First-principles data

KMnF4 (P21/c), (010) surface, 3.8 Å film by PBEsol+DMFT => maximum long-time d-shell magnetic moment in the paramagnetic phase 3.930 Bohr magnetons, instantaneous d-shell moment (maximum over sites) 3.986 Bohr magnetons
Ba2Ag3GaAl4 (P-4m2) by r²SCAN+D3(BJ)+SOC => density of electronic states g(E) within roughly 0.4 eV on either side of the Fermi level 0.531 states/eV per atom
ZnSn2Bi (R3m) by DFT-r2SCAN => lattice parameter a 4.390 Å, unit-cell parameter c 19.52 Å, crystallographic density D_x 7.827 g/cm3, ⟨d_NN⟩ 2.914 Å, minimum nearest-neighbour distance 2.804 Å
Pd3Ni3In14 (R3m), nickel-site cobalt (Co_Ni), 1/6 substitution by DFT-PBEsol => ΔE_sub 0.57 eV
h-TiAl2, aluminum-site iron (Fe_Al) (site 3 of 3), 1/24 substitution by DFT-r2SCAN => lattice parameter a 3.906 Å, b-axis length 12.06 Å, unit-cell parameter c 3.973 Å, mean distance between the dopant and its 12 nearest neighbours 2.776 Å, per-atom volume change ΔV/V_0 -0.636 %
IrRh2Zn (I4/mmm), (100) facet, 7.6 Å slab by optPBE-vdW => E_vac − E_F 5.20 eV
SrAgZn2In (Imm2), (100) facet, 4.3 Å slab by DFT-r2SCAN => density of electronic states g(E) within roughly 0.2 eV on either side of the Fermi level 0.638 states/eV per atom
In3AlP2Sb2 (Cmm2) by MACE-MPA-0 (machine-learned potential) => cell volume per atom 29.3 A^3/atom
Hf4CuZn3 (P4/mmm) by DFT-r2SCAN => ΔE_f -0.19 eV atom⁻¹
Sn3Ge3Se4Te2 (Cm), tellurium-site iodine (I_Te) (next to 4 Ge and 2 Sn), 1/6 substitution by DFT (LDA) (remark: doubtful) => ΔE_sub 0.08 eV
Fe3Ge (Cmcm) by PET-OMat-S (machine-learned potential) => cell volume per atom 11.9 A^3/atom; vs measured: Fe3Ge (P63/mmc): volume 12.21 Å³/atom (diffraction)
TaSiTe (P4/nmm), neutral silicon vacancy defect (Vac_Si), 24-atom cell, chemical potentials of the pure elements by rVV10 => formation enthalpy 2.44 eV
Bi2Se3O10 (C2/c), Ni substituting for Se (3-fold site), 1 in 6 by DD-RSH-CAM => calculated highest occupied to lowest unoccupied eigenvalue gap 2.909 eV, net magnetic moment of the simulation cell (spin only) 4 Bohr magnetons, maximum local spin moment 1.948 Bohr magnetons
Fr4OCl2 (I4/mmm), (100) surface, 8.7 Å film by DFT-r2SCAN => calculated min. direct gap 0.453 eV
A15 Nb3Ir, iridium-site gallium (Ga_Ir), 6.25% Ga doping by DFT-r2SCAN => density of electronic states g(E) within roughly 0.4 eV on either side of the Fermi level 0.673 states/eV per atom
PtSTe (Pm), sulfur-site selenium (Se_S) (site 3 of 4), 1/16 substitution by r²SCAN+D3(BJ) => lattice parameter a 6.565 Å, b-axis length 3.790 Å, unit-cell parameter c 10.60 Å, mean distance between the dopant and its 3 nearest neighbours 2.540 Å, per-atom volume change ΔV/V_0 0.131 %
epsilon-Ti2N, titanium-site strontium (Sr_Ti), 1/16 substitution by DFT-r2SCAN => lattice parameter a 5.023 Å, unit-cell parameter c 3.065 Å, mean distance between the dopant and its 3 nearest neighbours 2.369 Å, per-atom volume change ΔV/V_0 4.933 %
SrZnGa (P63/mmc) by DFT-PBEsol => density of electronic states g(E) within roughly 0.4 eV on either side of the Fermi level 0.635 states/eV per atom
SnSi7Ge8 (Pmm2), neutral Si vacancy (site 3 of 5), 32-atom cell, from the pure elements by rev-vdW-DF2 (remark: doubtful: it includes the strain energy of another functional's geometry) => formation enthalpy 1.78 eV
CaInO2Cl (C2/m), (100) surface, 10.8 Å film by DFT-r2SCAN => surface energy 0.83 J/m²
CoIn2 (Fddd), (010) facet, 9.4 Å slab by HSEsol => net magnetic moment μ 0.50 μB per atom
Zr2NiPt (Pmc2_1) by DFT-r2SCAN => cell volume per atom 18.0 A^3/atom
Ca3Au2Zn2Sb4 (P-3m1), neutral calcium vacancy defect (Vac_Ca) (12-fold site), cell size N_atoms = 44 by DFT-r2SCAN => density of electronic states g(E) within roughly 0.4 eV on either side of the Fermi level 0.146 states/eV per atom
ordered InSe0.5S0.5, freestanding sheet by DFT-PBEsol => electron affinity (EA) 4.43 eV